Simulation summary

Y2MoO5 (I4/m) / DFT (r2SCAN) / net spin moment: 0.00 μB per atom
ScIr6Sn (Fm-3m) / DFT (r2SCAN) / mean atomic volume: 15.2 Å³ per atom
Cs2Fe2VO5(PO4) (C2/m) / r2SCAN+U / ρ: 4.16 g/cm3 / formation energy ΔE_cp relative to the most competing phases: 36 meV per atom
Na2Cd3S6 (P-4m2), (001) facet / r2SCAN+rVV10 / E_surf: 0.15 J/m2
Y5B (I4/m) / DFT (r2SCAN) / largest atom-resolved magnetic moment: 0.21 Bohr magnetons / magnetisation μ_0M: 0.00 T / spin polarization ratio at the Fermi energy (absolute value): 0.00 % / energy change from FM to the most stable non-FM ordering: -20 meV per magnetic atom
Sr2B (I4/mmm) / DFT (r2SCAN) (remark: the magnetic order is undecided) / largest atom-resolved magnetic moment: 0.07 Bohr magnetons / magnetisation μ_0M: 0.03 T / spin polarization ratio at the Fermi energy (absolute value): 29 %
ZnNi4NbO8 (R3m) / r2SCAN+U / mean atomic volume: 10.7 Å³ per atom
Tl2NiGeO5 (P-1) / r2SCAN+U / ρ: 7.50 g/cm3 / formation energy ΔE_cp relative to the most competing phases: 105 meV per atom
LiCu2FeAl2O6 (R-3m) / r2SCAN+U / net spin moment: 0.00 μB per atom
Mg7VO8 (R-3m) / r2SCAN+U / incompressibility: 169 GPa
Ga3CrTe6 (Cm) / r2SCAN+rVV10 / ρ: 5.51 g/cm3 / formation energy ΔE_cp relative to the most competing phases: 43 meV per atom / atomisation energy per atom: 3.14 eV/atom
Bi2Fe2O7 (P1) / r2SCAN+U / enthalpy of formation: -1.32 eV/atom
Ge2TaSe4 (Pbam) / r2SCAN+rVV10 / ρ: 6.04 g/cm3 / formation energy ΔE_cp relative to the most competing phases: 99 meV per atom / atomisation energy per atom: 4.34 eV/atom
luzonite Ga3AlAs4 (P-43m) / DFT (r2SCAN) / shear elastic modulus: 47 GPa / Young's modulus: 116 GPa
Ti7Tc3O20 (I4_1md) / r2SCAN+U / energy of the lowest non-altermagnetic order relative to the lowest altermagnetic order: 0.4 meV per magnetic atom / avg. altermagnetic splitting ΔE_avg: 0.112 eV / maximum altermagnetic splitting ΔE_max: 0.47 eV
ZrCo3Rh4 (P4/mmm) / DFT (r2SCAN) / ρ: 10.18 g/cm3 / formation energy ΔE_cp relative to the most competing phases: 138 meV per atom / atomisation energy per atom: 5.44 eV/atom / total DOS at the Fermi energy: 0.64 per eV per atom
Ba2Ti2O5 (P4/mmm) / DFT (r2SCAN) / net spin moment: 0.00 μB per atom
In4W2CON6 (P3_1) / DFT (r2SCAN) / mean atomic volume: 16.7 Å³ per atom
BaInAlSi (Ibca) / DFT (r2SCAN) / calculated E_g: 0.00 eV
CaMn2GeN4 (Cmcm) / DFT (r2SCAN) / ρ: 5.27 g/cm3 / formation energy ΔE_cp relative to the most competing phases: 185 meV per atom / atomisation energy per atom: 4.46 eV/atom
V9Cr3Ni4 (P-42m), double counting: fixed, bands: pbesol, kelvin: 600 / PBEsol+DMFT at 600 K with a fixed double counting, paramagnetic / charge gap of the paramagnetic DMFT solution: 0.0 eV / effective mass enhancement from dynamical mean-field theory: 1.43 / DMFT electronic specific heat coefficient per formula unit: 111.5 mJ/(mol K²) / largest long-lived local moment along one axis in paramagnetic DMFT: 0.73 Bohr magnetons / largest instantaneous local magnetic moment along one axis from DMFT: 2.11 Bohr magnetons
LaCoGeO5 (P2_12_12_1), without spin polarization / r2SCAN+U+rVV10 / ρ: 6.58 g/cm3
CsBaBi (P4/nmm) / r2SCAN+rVV10 / ρ: 4.93 g/cm3 / atomisation energy per atom: 2.74 eV/atom
CeThO4 (R-3m) / AFQMC on the volume (with the RPA's size correction) / AFQMC bulk modulus: 201 GPa / AFQMC equilibrium volume: 13.94 Å³ per atom / AFQMC volume correction: -0.7 %
Li2Cu2O3 (C2) / r2SCAN+U / ρ: 4.66 g/cm3 / formation energy ΔE_cp relative to the most competing phases: 42 meV per atom / total DOS at the Fermi energy: 0.05 per eV per atom
SrCuF4 (I4/mcm) / DFT (r2SCAN) / mean atomic volume: 14.1 Å³ per atom; vs expt.: volume 14.16 Å³/atom (diffraction)
Mn2WO5 (P-1) / r2SCAN+U / mean atomic volume: 12.5 Å³ per atom
LiBe4In4Al5Si6N20 (Pc) / G0W0 with the Wannier-Mott model (from r2SCAN) (remark: with the binding by the Wannier-Mott model) / lowest zero-momentum exciton energy E_X (G0W0/BSE): 4.99 eV
Hf2ON2 (R-3m) / hybrid DFT (HSE06) / enthalpy of formation: -2.17 eV/atom
BaCaTiF7 (P2_1/c) / r2SCAN+U / mean atomic volume: 14.5 Å³ per atom
CoNi (Pnma), (100) facet / DFT-PBEsol / E_surf: 2.61 J/m2
RuWO6 (P-1) / a learned potential, on a structure that the potential relaxed and DFT didn't / equilibrium volume V_0 from ML force field relaxation only (no DFT relaxation): 12.05 Å³ per atom / ΔE_f with both energy and relaxation from an ML potential instead of DFT: -1.444 eV/atom / energy relative to competing phases from a machine-learning potential, on a geometry optimized with the potential but not with DFT: 75 meV per atom